monoclinic Pd₅In (No. 12); PET-OMat-S (machine-learned potential); bulk modulus: 148 GPa
tetragonal Hf₂VPt (No. 123); BEEF-vdW; bulk modulus: 157 GPa
CrRuIr2 (P4/mmm), on the lattice of NbRuIr2; DFT (r2SCAN) (remark: doubtful); bulk modulus: 190 GPa
tetragonal BaGaGeF (No. 129); PET-MAD-S 1.6 (machine-learned potential); bulk modulus: 44 GPa
orthorhombic AgZnCdTlS₄ (No. 39); PET-OMat-S+D3(BJ) (machine-learned potential); bulk modulus: 59 GPa
tetragonal Pt₄Mg₃Al (No. 139); DFT (r2SCAN); bulk modulus: 153 GPa
SiC (P3m1); DFT (LDA); bulk modulus: 218 GPa [observed: SiC (phase not stated): bulk modulus 226 GPa (ceramic, ultrasonic pulse-echo)]
orthorhombic Ta₃Ni₄Cu (No. 47); MACE-MPA-0 (machine-learned potential); bulk modulus: 190 GPa
Al2CS (R-3m); PET-MAD-S 1.6 (machine-learned potential); bulk modulus: 142 GPa
tetragonal LaVO4 (I41/amd); DFT-PBEsol; bulk modulus: 116 GPa [observed: LaVO4 (I41/amd): bulk modulus 93 GPa (nanostructure, high-pressure XRD)]
trigonal ZrVMo₂N₄ (No. 156); PET-MAD-S 1.6 (machine-learned potential); bulk modulus: 282 GPa
trigonal Pd₂TeSe₆ (No. 162); hybrid DFT (HSE06); bulk modulus: 44 GPa
orthorhombic Nb₅In₃ (No. 65), on the lattice of Hf5In3; PET-OMAD-S (machine-learned potential); bulk modulus: 85 GPa
tetragonal Ca₂Sc₂O₅ (No. 123); rigid-ion Morse (force field); bulk modulus: 135 GPa
cubic Pb₂NbIrO₆ (No. 225); DFT-PBEsol; bulk modulus: 204 GPa
monoclinic Ni₂CuTe₆ (No. 12); rVV10; bulk modulus: 54 GPa
Mg3Nb2O8 (C2/m); MACE-MPA-0+D3(BJ) (machine-learned potential); bulk modulus: 109 GPa
Rb2PdO2 (Immm); MACE-MPA-0 (machine-learned potential); bulk modulus: 44 GPa
trigonal Li₂V₂SeTe₃ (No. 156), at 4 GPa; CHGNet 0.3.0 (machine-learned potential); bulk modulus: 37 GPa
orthorhombic Sc₆Ru₃Ir₂ (No. 71); SevenNet-l3i5 (machine-learned potential); bulk modulus: 120 GPa
trigonal Ga₂BNAs₂ (No. 156); PET-OMat-S (machine-learned potential); bulk modulus: 94 GPa
monoclinic NaTlIn₂ICl₃ (No. 6); DFT-PBEsol; bulk modulus: 18 GPa
orthorhombic Cs₂TiI₃Cl₃ (No. 42); SevenNet-l3i5+D3(BJ) (machine-learned potential); bulk modulus: 12 GPa
cubic HfPdCoGa (No. 216); DFT-PBEsol; bulk modulus: 179 GPa